First-principles data

Within DD-RSH-CAM, 27R-SiC is found to have a computed bandgap difference (lowest direct − fundamental, DD-RSH-CAM) of 1.29 eV. The (111) surface of SnPb [F4̄3m] was studied in r2SCAN+rVV10, where its surface formation energy equals 0.56 J/m^2. Within hybrid DFT (HSE06), Tb3NbO7 [C2221] (remark: 4f levels left out) is found to have a computed direct band gap of 4.59 eV. Within DFT (r2SCAN), V₇Ta₆ [R3̄m] is found to have a volumetric mass density of 11.83 g/cm3, an E_compound − E_competing phases of 20 meV per atom, an atomization energy per atom of 6.28 eV/atom and a DOS at E_F of 1.06 per eV per atom. Within r2SCAN+rVV10, L12 Sn₃La is found to have a bulk modulus B of 62 GPa. Measurements on it find a bulk modulus of 51.5 GPa (295 K, from elastic constants of the neutron phonon dispersion). AgCaGe [C2/m] was studied in DFT (r2SCAN), where its modulus of rigidity (G) equals 32 GPa and its tensile modulus equals 83 GPa. Within hybrid DFT (HSE06), SiPN₃ [P2₁] is found to have an enthalpy of formation of -0.73 eV/atom. The (113) surface of Pt₅MgSi [P4/mmm] was studied in DFT (r2SCAN), where its E_vac − E_F equals 5.11 eV. Within DFT (r2SCAN), Ga₃IrBa [Imma] is found to have a V/N of 22.2 A^3/atom. Within r2SCAN+U, the (100) surface of spinel CoCr2O4 [Fd-3m] is found to have an E_ads(H) on an anion of -1.28 eV. Within r2SCANh, Fe₁₅WP₆₄ [P1] is found to have a net spin moment of 0.00 μB per atom. Within r2SCAN+rVV10, Cu₅S₄ [P3m1] is found to have an enthalpy of formation of -0.23 eV/atom. Within RPA, on RPBE's structures, the (001) surface of Mo₇Ta [Immm] (sites: 1) is found to have an E_ads(S) from the RPA of -3.39 eV. Within a search for surface states (r2SCAN), V₂ZnO₆ [C2/m] (remark: may differ on a face or cut of like energy) is found to have a computed energy depth to which empty surface states extend into the bandgap of 0.08 eV, a computed energy by which filled surface states extend into the bandgap of 0.00 eV and a computed energy range of the band gap covered by surface states of 0.08 eV. Within DFT (r2SCAN), Ni₃Zn₂SbO₈ [P4₃32] is found to have an enthalpy of formation of -1.44 eV/atom. Ti₂La₂SiO₉ [C2/m] was studied in an optimally tuned hybrid (PBE-based), where its tuned percentage of short-range HF exchange equals 22.6 % and its second central moment of the Wannier function used in the tuning procedure equals 1.35 Å².